Calculated properties

hexagonal ReNbB in P-62m
functional: DFT (r2SCAN)
ΔEf: -0.6 eV per atom

orthorhombic GaYBa₂Po₅ in Cmc2₁
functional: hybrid DFT (HSE06)
calculated min. direct gap: 0.57 eV

Rb2MnPtF6 in I4/mmm
functional: DFT (r2SCAN)
largest local moment: 3.97 μB
magnetization: 0.00 T
energy of the lowest non-ferromagnetic order relative to the ferromagnetic state: -18 meV per magnetic atom

monoclinic MnCuNa₂Cl₆ in P2₁/c
functional: r²SCAN+rVV10
magnetic moment per atom: 0.0 μ_B/atom

orthorhombic AgRbO₂ in Cmcm
functional: DFT (r2SCAN)
mass per unit volume: 4.42 g/cm³
cohesive energy Ec: 3.08 eV per atom

orthorhombic CrCs₂Se₂ in Ibam
functional: DFT (PBE)
volume: 37 Å³/atom

cubic BYNO (Ba₂YNbO₆) in Fm-3m
functional: r²SCANh
ΔEf: -3.4 eV per atom

orthorhombic V₂FeSbO₈ in Immm
functional: r²SCANh
Eg (r2SCANh): 1.98 eV
minimum direct gap minus fundamental gap from r2SCANh: 0.00 eV

tetragonal HfBaN₂ in P4/nmm
functional: DFT (r2SCAN)
elastic shear modulus: 45 GPa
Young's modulus: 119 GPa

Ba3Tb2O5I2 in I4/mmm
functional: r²SCAN+rVV10
ΔEf: -3.1 eV per atom

orthorhombic AlBeON in Pca2₁
functional: DFT (r2SCAN)
volume: 9 Å³/atom

orthorhombic NiCoW₂Si₂ in Cmcm
functional: DFT (r2SCAN)
ΔEf: -0.4 eV per atom

tetragonal RhTcSrSi₂ in P4/nmm
functional: DFT (r2SCAN)
ΔEf: -0.7 eV per atom

monoclinic LaCN₂Cl in P2₁/m
functional: hybrid DFT (HSE06)
calculated min. direct gap: 5.06 eV

monoclinic TiClF₃ in C2/m
functional: r²SCAN+rVV10
volume: 16 Å³/atom

(ClOF3)2(Cl2) in P-1
functional: r²SCAN+rVV10
volume: 17 Å³/atom

orthorhombic aluminium selenide (Al₂Se₃) in Pna2₁
functional: HSEsol
volume: 25 Å³/atom
measured: Al2Se3 (Cc): volume 24.63 Å³/atom (diffraction)

rhombohedral NaEuC₂O₆ in R-3
functional: DFT (r2SCAN)
ΔEf: -2.1 eV per atom

monoclinic UB in C2/m
functional: DFT (PBE)
remark: metallic, and in good metals electrons carry most of the heat
Debye-averaged speed of sound: 3.45 km/s
maximum speed of sound in any direction: 5.91 km/s
slowest speed of sound in any crystal direction: 2.69 km/s
Zac (polycrystalline): 78.6 MRayl
amorphous limit of the lattice thermal conductivity at room temperature from the Cahill model: 1.00 W/mK

rhombohedral VNbCN in R3m
functional: DFT (r2SCAN)
ΔEf: -0.9 eV per atom

Ca3La3Tl2N2 in Cmmm
functional: DFT (PBE)
volume: 26 Å³/atom

trigonal SnBiAgSe₃ in P3m1
functional: HSEsol
calculated electronic band gap: 0.3 eV

trigonal MnNiO₃ in P-31c, transition: Néel
functional: r²SCAN+U fit to orders
MFA antiferromagnetic transition temperature T_N by energy-mapping analysis: 283 K
Curie–Weiss temperature ΘCW from exchange parameters fitted to magnetic orderings: -134 K
spin-wave bandwidth (total-energy mapping method): 78 meV
spin-wave velocity vsw from exchange constants fitted to different magnetic orders: 13.5 km/s

tetragonal TiAgF₆ in I4/mmm
functional: DFT (r2SCAN)
mass per unit volume: 3.30 g/cm³
cohesive energy Ec: 4.35 eV per atom